At the DFT (PBEsol) level, VMn2Hf (No. 225) shows a near-Fermi-level density of states (DOS, window half-width ≈ 0.2 eV) of 0.737 states/eV per atom, an average band velocity magnitude at EF of 3.684 10⁵ m/s, a spin polarisation in the vicinity of the Fermi level of -19.42 %, a shear modulus (VRH average) of 75.62 GPa, a Hill-averaged Young's modulus of 201.5 GPa and an elastic stiffness c11 of 381.2 GPa.
According to CHGNet 0.3.0+D3(BJ) (machine-learned potential), BiOI (Pnma) has a V/N of 24.5 A^3/atom. When BiOI (P4/nmm) is measured, the volume is 24.34 Å³/atom (295 K, diffraction).
According to DFT (PBE), HfMoCo4 (No. 216) (fixed TiMoCo4 cell) has a near-Fermi-level density of states (DOS, window half-width ≈ 0.2 eV) of 1.490 states/eV per atom.
At the r2SCAN meta-GGA level, Pb2ScTaO6 (No. 38) (remark: doubtful) shows a conduction-band effective mass of 0.37 m_e.
At the DFT (PBEsol) level, YMg3Si2 (No. 191) shows a V/N of 20.2 A^3/atom.
At the PET-OMat-S (machine-learned potential) level, Ga4Al3P7 (R3m) (+2% biaxial strain in the (0001) plane) shows a V/N of 21.5 A^3/atom.
At the DFT (PBEsol) level, L12 LaPb3 (-2% (001) biaxial strain) shows a V/N of 28.6 A^3/atom. In experiments on unstrained LaPb3 (Pm-3m), the volume is 29.52 Å³/atom (diffraction).
According to DFT-LDA, CoNi3SiPb3 (No. 6) has a near-Fermi-level density of states (DOS, window half-width ≈ 0.2 eV) of 0.508 states/eV per atom.